At the revTPSS level, intermetallic Sr2AgAl (space group Fm-3m, #225) shows an average volume per atom of 29.9 Å3/atom.
According to optB86b-vdW, ZnAt2 (space group P4_2/nmc, #137) (remark: without LO-TO splitting) has a maximum zone-center phonon frequency (no LO-TO splitting) of 193 cm-1.
At the optB88-vdW level, hafnium tantalum boride (HfTaB4) (space group Pmmm, #47) shows a density of states within about 0.2 eV of the Fermi energy of 0.237 states/eV per atom.
At the TM level, intermetallic Sc2RuZn2 (space group I4/mmm, #139) shows a computed band gap of 0.00 eV.
At the HSE06 hybrid DFT level, Sr2ThAg2S5 (space group C2/m) shows an average volume per atom of 24.5 Å3/atom.
According to AM05, Ba5Se4Te (space group Immm, #71) has an average volume per atom of 37.2 Å3/atom.
At the HSE06 hybrid DFT level, SrCu3O4 (space group Cmmm) (-0.5% uniaxial strain along [010]) (remark: doubtful) shows a computed band gap of 2.66 eV.
At the HSE06 hybrid DFT level, intermetallic TaZn (space group P4/mmm, #123) shows an enthalpy of formation of 0.01 eV/atom.
According to PBE0-1/3+SOC, KIO3 (space group Pmn2_1, #31) has a lowest zone-center optical phonon frequency (negative if imaginary) of -67.00 cm-1.
At the optB88-vdW level, intermetallic Hf2RuPd (space group Fm-3m, #225) shows a computed band gap of 0.00 eV.
At the HSE06+BSE level, coesite (SiO2) (biaxially strained by +1% in the (010) plane, cell otherwise fixed) shows an E_B of the lowest-lying direct exciton of 1.007 eV and an index of refraction at 589 nm (excitons included) of 1.642. As measured, unstrained SiO2 (coesite, monoclinic, C2/c) has a refractive index of 1.599 (at 589 nm). As measured, unstrained SiO2 (α-quartz, P3121) has an exciton binding energy of 0.6 eV (single crystal, approximate, absorption edge minus first exciton peak).
At the r2SCAN meta-GGA level, tantalum germanide (Ta2Ge) (space group I4/mmm, #139) shows a theoretical density of 14.16 g/cm³, a mean distance to the closest neighbouring atom of 2.813 angstrom, a unit cell dimension a of 3.423 angstrom, a unit-cell parameter c of 8.700 angstrom and a mean distance between the tantalum site and the 10 closest atoms of 2.839 angstrom.
At the r2SCAN meta-GGA level, rhombohedral double perovskite Ba2BiTaO6 (P = 20 GPa) (remark: doubtful: two programs disagree under PBEsol) shows an ε(0) of 36.3.
At the DFT (PBEsol) level, TaNi2 (space group P6/mmm) (on the lattice of MoNi2) shows a density of states within about 0.2 eV of the Fermi energy of 1.126 states/eV per atom, a Fermi-surface average of v_F of 3.738 10⁵ m/s and a maximum local spin moment of 0.000 μB.
At the r2SCAN meta-GGA level, intermetallic AgZr2Al (space group P4/mmm, #123) shows a density of states within about 0.2 eV of the Fermi energy of 0.802 states/eV per atom, a Fermi-surface average of v_F of 3.622 10⁵ m/s, a Voigt–Reuss–Hill shear modulus of 44.39 GPa, a polycrystalline Young's modulus (Hill) of 117.3 GPa, a c11 of 136.6 GPa and a c12 of 93.51 GPa.
According to DFT (PBEsol), InBPSb (space group Pmm2, #25) has an enthalpy of formation of 0.05 eV/atom.
According to HSE06 hybrid DFT, MgHg6Se5Te2 (space group R3m, #160) has an average volume per atom of 30.8 Å3/atom.
At the DFT (PBEsol) level, cesium lutetium oxide (CsLuO2) (space group P6_3/mmc, #194) shows a c13 of 36.68 GPa, a c33 of 170.3 GPa, a c44 of 26.60 GPa, a polycrystalline Poisson's ratio ν (Hill average) of 0.276, a longitudinal wave velocity of the polycrystalline aggregate of 4.389 km/s and a S-wave velocity of the polycrystalline material of 2.442 km/s.
According to r2SCAN meta-GGA, intermetallic Ta3Co (space group P4/mmm, #123) (remark: without LO-TO splitting) has a maximum zone-center phonon frequency (no LO-TO splitting) of 206 cm-1.
According to r2SCAN+D3(BJ), In4Se5S (space group Cm, #8) (uniaxial [010] strain of -2.4%) has a maximum first-shell bond length around selenium of 2.792 angstrom and an average Poisson strain of 0.663 %.
At the PET-MAD-S 1.6 (machine-learned potential) level, lead tin mercury selenide (Pb2Sn2HgSe5) (space group Cm, #8) shows a B_0 of 34 GPa.
At the r2SCAN+D3(BJ)-ATM level, α-Li2O (biaxially strained by +2.4% in the (110) plane, cell otherwise fixed) (remark: without LO-TO splitting) shows a maximum zone-center phonon frequency (no LO-TO splitting) of 538 cm-1. When unstrained Li2O (antifluorite, Fm-3m) is measured, the highest zone-centre phonon is 520 cm⁻¹ (powder, Raman spectroscopy).
According to optPBE-vdW, Sc4Ru (space group I4/m) has an average volume per atom of 21.5 Å3/atom.
According to PET-OMat-S (machine-learned potential), strontium indium phosphide (SrIn2P2) (space group P6_3/mmc, #194) has an enthalpy of formation of -0.62 eV/atom.
At the PET-OMat-S (machine-learned potential) level, intermetallic LiRuPdIn (space group F-43m, #216) shows a Voigt–Reuss–Hill shear modulus of 40.24 GPa, a polycrystalline Young's modulus (Hill) of 108.2 GPa, a c11 of 145.8 GPa, a c12 of 100.8 GPa, a c44 of 59.35 GPa and a polycrystalline Poisson's ratio ν (Hill average) of 0.344.
At the HSE06 hybrid DFT level, zinc blende AlN (uniaxial [110] strain of -1%) shows a computed smallest direct gap of 5.596 eV, an E_strained − E_unstrained of 1.148 meV per atom and a σ (uniaxial, tension positive) of -3.471 GPa. In experiments on AlN (F-43m), the smallest direct gap is 5.93 eV (film, spectroscopic ellipsometry).
According to HSE06 hybrid DFT, BaInFeF6 (space group P3m1) has a net magnetization of 0.56 Bohr magnetons per atom.
According to HSE06 hybrid DFT, CuSnSeS2 (space group C2/m, #12) has a computed band gap of 0.00 eV.
According to r2SCAN+D3(BJ), intermetallic Sr2PdAg (space group R3m, #160) has a density of states within about 0.2 eV of the Fermi energy of 0.609 states/eV per atom and a Fermi-surface average of v_F of 5.064 10⁵ m/s.
At the r2SCAN+D3(BJ) level, BSe (space group P-3m1, #164) (remark: without LO-TO splitting) shows a maximum zone-center phonon frequency (no LO-TO splitting) of 1043 cm-1.
At the r2SCAN+D4 level, CsAcTeSe (space group R3m, #160) shows an average volume per atom of 42.3 Å3/atom.
At the HISS level, Sr2As2O2Te3 (space group C2/m) shows an effective mass of electrons of 0.29 mₑ.